DFT results

| formula | space group | case | method | remark | result | measured |
|---|---|---|---|---|---|---|
| tetragonal ZrO$_2$ | P4$_2$/nmc, tetragonal | -2.4% biaxial strain in the (001) plane | DFT (PBE) | - | volume 11 Å^3/atom | unstrained ZrO2 (P42/nmc): volume = 11.13 Å³/atom (diffraction) |
| cubic CdNi$_3$O$_4$ | Pm-3m, cubic | -0.5% uniaxial strain along [111] | DFT (PBEsol) | - | volume 10 Å^3/atom | - |
| monoclinic In$_2$GaAlN$_4$ | Pm, monoclinic | +2% biaxial strain in the (010) plane | MACE-MPA-0 (machine-learned potential) | - | volume 14 Å^3/atom | - |
| rhombohedral GaSbTe$_3$ | R3m, rhombohedral | - | PBE+D3 | - | calculated band gap 0.0 eV | - |
| FeCuSrO3 | P2/m, no. 10 | - | DFT (PBEsol) | - | mean density of states in a window of roughly ±0.4 eV centred on E$_F$ 0.312 states/eV per atom; DOS spin polarization near E$_F$ -81.84 %; maximum spin magnetic moment on a single atom 2.578 μ_B | - |
| cubic SrZrO$_3$ | - | - | MS2 | doubtful: it includes the strain energy of another functional's geometry | formation enthalpy -3.4 eV atom⁻¹ | SrZrO3 (Pnma): formation enthalpy = -422.6 kcal/mol, or -3.665 eV/atom (298 K) |
| orthorhombic NiGe | Pnma | - | LDA (VWN) | - | mean density of states in a window of roughly ±0.2 eV centred on E$_F$ 0.304 states/eV per atom | - |
| cubic Mn$_6$PtGe$_2$O$_9$ | Fm-3m, cubic | - | DFT (r2SCAN) | - | net magnetic moment μ 0.0 μB/atom | - |